r²SCAN+D3(BJ) gives orthorhombic WTe2 a lattice parameter a of 3.499 Å, a cell parameter along the b axis of 6.271 Å, a lattice parameter c of 14.25 Å, a density ρ of 9.325 g/cm³, a ⟨dNN⟩ of 2.741 Å and an avg. distance from Te to its 3 NNs of 2.763 Å. Experiment gives it a = 3.477, b = 6.249, c = 14.018 Å (single crystal, 113 K, single-crystal X-ray diffraction, on the paper's own axes) and a density of 9.43 g/cm³ (orthorhombic, 298 K).

HSE06 hybrid DFT predicts that a manganese atom occupying a silicon lattice site in orthorhombic Si2CN4 (space group Aea2) (x_Mn = 25%) has a lattice parameter a of 5.554 Å, a cell parameter along the b axis of 13.99 Å, a lattice parameter c of 4.876 Å, a ⟨d⟩ from the doped site to its 4 NNs of 1.852 Å and a relative change in volume per atom of 1.151 %.

HSE06 hybrid DFT gives an arsenic atom occupying a tin lattice site in monoclinic ordered Sn0.125Ge0.75Si0.125 (space group Pm) (on 1 of 4 sublattice sites) a calculated largest spacing between adjacent energy levels near the Fermi level of 0.368 eV and a calculated energy gap between occupied and unoccupied states of 0.000 eV.

DFT (PBEsol) predicts that a (001) surface slab of Sc2GaSn3 (≈8-Å-thick layer with the outermost Sn substituted by Zn, indices in the ordered crystal's lattice basis) has a work function φ of 3.2 eV.

DFT (PBEsol) gives a bismuth atom occupying a selenium lattice site (site 1 of 2) in triclinic MgGaAlSe2Te2 (space group P1) (on 1 of 10 sublattice sites) a calculated energy gap between occupied and unoccupied states of 0.163 eV.

r²SCAN+D3(BJ) predicts that Cd substituting for In in InGaSe2 (space group Pmma) (1 in 8) (remark: doubtful: the moment doesn't fit the electron count, so bands are partly filled on this k-mesh) has a calculated largest spacing between adjacent energy levels near the Fermi level of 0.693 eV and a calculated energy gap between occupied and unoccupied states of 0.000 eV.

GW (G0W0 from r²SCAN) predicts that orthorhombic GeSeTe (space group I212121) has an optical transition energy (median) of 4.543 eV.

HSE06 hybrid DFT gives an antimony atom occupying a tin lattice site in a sheet of NbSn2S6 (on 1 of 8 sublattice sites) (remark: doubtful) a work function φ of 6.1 eV.